Simulation summary

| Crystal | Symmetry | System | Theory | Remark | Result | experiment |
|---|---|---|---|---|---|---|
| FeAl | Pm-3m | +4.5% shear strain between [001] and [110] | HSE06 | doubtful: the cells may be in different spin or electronic states, so their differences needn't come from the stated change | near-Fermi-level density of states (DOS, window half-width ≈ 0.2 eV) 0.168 states/eV per atom; spin polarization near the Fermi level -15.99 %; maximum local spin moment 1.047 μ_B | unstrained FeAl (Pm-3m): ordered moment = 0 μB (for Fe) |
| Ti6CrSb2 | Amm2 | -1% uniaxial strain along [001] | r2SCAN | - | near-Fermi-level density of states (DOS, window half-width ≈ 0.2 eV) 0.945 states/eV per atom | - |
| ordered HfSSe₀.₅Te₀.₅ | Cm, monoclinic | pressurized to 1 GPa | LDA | - | near-Fermi-level density of states (DOS, window half-width ≈ 0.2 eV) 0.108 states/eV per atom | - |
| NiMgAs | F4̄3m, cubic | - | WC | - | near-Fermi-level density of states (DOS, window half-width ≈ 0.2 eV) 0.532 states/eV per atom; Fermi-surface average of vF 5.731 10⁵ m/s | - |
| Ti3Sn | Pm-3m | - | r²SCAN+SOC | doubtful: the average over energy may be far from the value at the Fermi level itself, and can even change the other way | near-Fermi-level density of states (DOS, window half-width ≈ 0.2 eV) 1.217 states/eV per atom | - |
| MgPtPd₂ | P4/mmm, tetragonal | - | r2SCAN | - | near-Fermi-level density of states (DOS, window half-width ≈ 0.2 eV) 0.929 states/eV per atom; Fermi-surface average of vF 3.880 10⁵ m/s; shear modulus (VRH average) 53.83 GPa; Young's modulus (Voigt–Reuss–Hill average) 145.4 GPa; C11 203.6 GPa; C12 133.4 GPa | - |
| PdNiIn₄ | P4/mmm, tetragonal | at the lattice parameters of PdAuIn₄ | PBEsol | - | near-Fermi-level density of states (DOS, window half-width ≈ 0.2 eV) 0.478 states/eV per atom | - |
| Mo₃Pt₂Cu₃ | R32, rhombohedral | - | LDA | - | near-Fermi-level density of states (DOS, window half-width ≈ 0.2 eV) 0.550 states/eV per atom | - |
| Zr₃Pd₃Al₂Ga | Amm2, orthorhombic | - | r2SCAN | - | near-Fermi-level density of states (DOS, window half-width ≈ 0.2 eV) 0.372 states/eV per atom | - |
| SnB₂VO₆ | R3̄, rhombohedral | - | PBEsol | - | near-Fermi-level density of states (DOS, window half-width ≈ 0.2 eV) 0.520 states/eV per atom; spin polarization near the Fermi level 100 %; maximum local spin moment 0.847 μ_B | - |
| Cu₇Sn | Fm3̄m, cubic | - | rSCAN | - | near-Fermi-level density of states (DOS, window half-width ≈ 0.2 eV) 0.280 states/eV per atom | - |
| ordered La₂GeS₀.₅Se₀.₅ | Cmmm, orthorhombic | pressurized to 2 GPa | HSE06 | - | near-Fermi-level density of states (DOS, window half-width ≈ 0.2 eV) 0.172 states/eV per atom | - |
| MgLaNi₂Al₂ | P3̄m1, trigonal | - | r2SCAN | - | near-Fermi-level density of states (DOS, window half-width ≈ 0.2 eV) 0.610 states/eV per atom | - |
| Pt4Co4Ga | I4/mmm | - | PBEsol | - | near-Fermi-level density of states (DOS, window half-width ≈ 0.2 eV) 0.921 states/eV per atom; spin polarization near the Fermi level -57.36 %; shear modulus (VRH average) 98.67 GPa; Young's modulus (Voigt–Reuss–Hill average) 258.3 GPa; C11 332.8 GPa; C12 135.3 GPa | - |
| Ca2RuCoSn4 | Amm2 | +0.5% biaxial strain in the (001) plane | PBEsol | - | near-Fermi-level density of states (DOS, window half-width ≈ 0.2 eV) 0.532 states/eV per atom; strain-induced change in total energy 0.587 meV/atom; average in-plane stress (tensile positive) 0.872 GPa | - |
| HfPt₂Se₃Te₃ | Cm, monoclinic | at the lattice parameters of VPt₂Se₃Te₃ | r²SCAN+rVV10 | - | near-Fermi-level density of states (DOS, window half-width ≈ 0.2 eV) 0.254 states/eV per atom | - |
| In₂B₂PSb₃ | P4̄m2, tetragonal | - | PBEsol | - | near-Fermi-level density of states (DOS, window half-width ≈ 0.2 eV) 0.105 states/eV per atom; shear modulus (VRH average) 30.41 GPa; Young's modulus (Voigt–Reuss–Hill average) 79.91 GPa; C11 108.5 GPa; C12 52.50 GPa; C13 51.68 GPa | - |
| YGe₃ | Cmcm, orthorhombic | pressurized to 8 GPa | PBEsol | - | near-Fermi-level density of states (DOS, window half-width ≈ 0.2 eV) 0.296 states/eV per atom | - |
| RuIr₄Si₅ | Cmmm, orthorhombic | at the lattice parameters of RuCo₄Si₅ | MVS | - | near-Fermi-level density of states (DOS, window half-width ≈ 0.2 eV) 0.502 states/eV per atom | - |
| face-centered cubic tantalum | - | - | PBEsol | - | near-Fermi-level density of states (DOS, window half-width ≈ 0.2 eV) 1.208 states/eV per atom; Fermi-surface average of vF 5.732 10⁵ m/s | - |
| Ta5VRhSb | Pmm2 | - | PBEsol+SOC | - | near-Fermi-level density of states (DOS, window half-width ≈ 0.2 eV) 1.223 states/eV per atom; maximum local spin moment 0.360 μ_B; maximum absolute site-resolved orbital moment m_orb 0.021 μ_B | - |
| Yb2AgAuIn4 | Amm2 | +3% uniaxial strain along [010], other dimensions held | PBEsol | doubtful: the average over energy may be far from the value at the Fermi level itself, and can even change the other way | near-Fermi-level density of states (DOS, window half-width ≈ 0.2 eV) 2.359 states/eV per atom | - |
| V₅Ta₃ | P4/mmm, tetragonal | - | OFR2 | - | near-Fermi-level density of states (DOS, window half-width ≈ 0.2 eV) 1.599 states/eV per atom | - |
| InPd2SnBi | C2/m | - | PBEsol | - | near-Fermi-level density of states (DOS, window half-width ≈ 0.2 eV) 0.425 states/eV per atom; shear modulus (VRH average) 25.24 GPa; Young's modulus (Voigt–Reuss–Hill average) 69.28 GPa; Poisson's ratio νH in the Hill approximation 0.372; longitudinal acoustic velocity (polycrystalline average) 3.548 km/s; shear sound speed (polycrystalline) 1.600 km/s | - |
| TiAg₂Al | P4/mmm, tetragonal | - | r²SCAN+SOC | - | near-Fermi-level density of states (DOS, window half-width ≈ 0.2 eV) 0.472 states/eV per atom; maximum local spin moment 0.923 μ_B; maximum absolute site-resolved orbital moment m_orb 0.010 μ_B | - |
| TiPdZn₆ | C2/m, monoclinic | - | PBEsol | - | near-Fermi-level density of states (DOS, window half-width ≈ 0.2 eV) 0.576 states/eV per atom | - |
| PdSi (palladium monosilicide) | C2/m, monoclinic | - | HSE06 | - | near-Fermi-level density of states (DOS, window half-width ≈ 0.2 eV) 0.211 states/eV per atom | - |
| SmAg₂Ge₂ | I4/mmm, tetragonal | - | PBEsol+U+SOC | - | near-Fermi-level density of states (DOS, window half-width ≈ 0.2 eV) 0.456 states/eV per atom; maximum local spin moment 5.637 μ_B; maximum absolute site-resolved orbital moment m_orb 0.791 μ_B | - |
| CoPtAl₆ | R3m, rhombohedral | - | r2SCAN | - | near-Fermi-level density of states (DOS, window half-width ≈ 0.2 eV) 0.471 states/eV per atom; spin polarization near the Fermi level -23.24 %; maximum local spin moment 1.529 μ_B | - |
| CrNi₃ | Pmmm, orthorhombic | - | r2SCAN | doubtful: it relaxed to a cell whose proportions differ from the given one's by over 8% | near-Fermi-level density of states (DOS, window half-width ≈ 0.2 eV) 1.034 states/eV per atom; Fermi-surface average of vF 2.478 10⁵ m/s; spin polarization near the Fermi level 39.75 %; maximum local spin moment 2.472 μ_B | - |
| A15 trichromium silicide | - | under biaxial strain of +3% in the (001) plane | HSE06 | - | near-Fermi-level density of states (DOS, window half-width ≈ 0.2 eV) 0.442 states/eV per atom | - |
| V₃C | Pmmn, orthorhombic | - | optB88-vdW | - | near-Fermi-level density of states (DOS, window half-width ≈ 0.2 eV) 0.616 states/eV per atom | - |